{"compound": "LaCmBr6", "space_group": "P-6", "method": "DFT-r2SCAN", "magnetization M [μB per atom]": 0.88}
{"compound": "Ta2Pd", "space_group": "P4/nmm, No. 129", "method": "DFT-r2SCAN", "remark": "doubtful: two programs disagree under PBEsol", "real part of the complex refractive index at 589 nm": 3.784, "Im(ñ) at 193 nm": 2.856}
{"compound": "ordered SrYAgSe0.5S0.5Te2", "space_group": "Amm2, No. 38", "method": "DFT-PBEsol", "formation enthalpy [eV/atom]": -1.34}
{"compound": "distrontium cuprate", "space_group": "Immm, No. 71", "method": "DFT-HSE06", "average volume per atom [Å³ per atom]": 14.5, "measured": "volume = 14.54 Å³/atom (diffraction)"}
{"compound": "Hf3Zr3PtPd", "space_group": "R3, No. 146", "system": "1/1 superlattice", "method": "PET-OMat-S (machine-learned potential)", "bulk modulus [GPa]": 121}
{"compound": "Hf2Cu2SnSiP2", "space_group": "P-4m2", "method": "DFT-r2SCAN", "formation enthalpy [eV/atom]": -0.55}
{"compound": "Sr2LiAgIn4Sn2", "space_group": "Amm2, No. 38", "system": "1/1 superlattice", "method": "r²SCAN+SOC", "theoretical electronic band gap [eV]": 0.00}
{"compound": "Ti2MoCu", "space_group": "P4/mmm", "method": "PET-OMat-S (machine-learned potential)", "average volume per atom [Å³ per atom]": 15.3}